Computed values

compound, space group, system, theory, remark, result, expt.
In2GaAlN4, I-4, under +1.5% shear between [100] and [001], GFN1-xTB (tight binding), -, elastic strain energy 0.519 meV atom⁻¹; shear component of the stress tensor 0.753 GPa, -
zinc-blende HgSe, F-43m, -, Stillinger-Weber (force field), -, shear modulus (VRH average) 18.81 GPa; VRH-averaged elastic modulus E 50.32 GPa; c11 70.47 GPa; c12 42.16 GPa; c44 22.76 GPa; VRH Poisson's ratio 0.338, "shear modulus 14.8 GPa (isotropic average of measured elastic constants), C11 62.2 GPa (zinc blende, 292 K, ultrasound), C12 43.07 GPa (300 K, 10 MHz ultrasonic pulse-echo), C44 22.7 GPa (ultrasonic wave velocities), Poisson's ratio 0.361 (isotropic average of measured elastic constants)"
SnSi3O8, C2, "-3.6% (001) biaxial strain, out-of-plane dimension fixed", HSE06@PBE, -, calculated minimum vertical band gap 5.350 eV, -
In2PSb, P-4m2, -, PBE+D3(BJ), -, ΔEf -0.1 eV atom⁻¹, -
LiAuO, Fddd, -, MACE-MPA-0 (machine-learned potential), -, ΔEf -1.0 eV atom⁻¹, -
Ta3S2, Aem2, -3% biaxial strain in the (100) plane, DFT-PBE, -, calculated band gap 0.0 eV, -
Cu6GaBi, Pmm2, -, PET-OMat-S (machine-learned potential), -, ΔEf 0.1 eV atom⁻¹, -
LaBiAl2O6, I-42m, -1.5% uniaxial strain along [001], DFT-PBEsol, doubtful, harmonic mean of the directional hole effective masses 1.518 m₀, -
In4TeSeS2, P3m1, "25% unlike-species pairs, P3m1 ordering", PET-OMat-S+D3(BJ) (machine-learned potential), -, atomic volume 29 Å3/atom, -
alpha-GeTe, R3m, -, rSCAN, -, calculated minimum vertical band gap 0.858 eV, -
PbSnAs2, P-6m2, -, PET-MAD-S 1.6 (machine-learned potential), without LO-TO splitting, ω_max(Γ) 169 1/cm, -
SrAl2ZrO6, R32, -, DFT-PBEsol, -, atomic volume 10 Å3/atom, -
Na6AsPSe8, P-4, -1.5% biaxial strain in the (001) plane, MACE-MPA-0 (machine-learned potential), doubtful, elastic strain energy 1.356 meV atom⁻¹; mean biaxial stress (tension positive) -0.558 GPa, -
BaLaGaO4, I4mm, +1.5% uniaxial strain parallel to [001], DFT-PBE, doubtful, ⟨dNN⟩ 2.173 angstrom; maximum first-shell O–neighbour separation r_max 2.490 angstrom, -
SnPtS4, C2/m, -1.5% biaxial strain in the (001) plane, PBE+D3(BJ), without LO-TO splitting, ω_max(Γ) 333 1/cm, -
emplectite CuBiS2, -, +2.4% biaxial strain parallel to (001), RPBE, -, electron band mass 0.38 m₀, -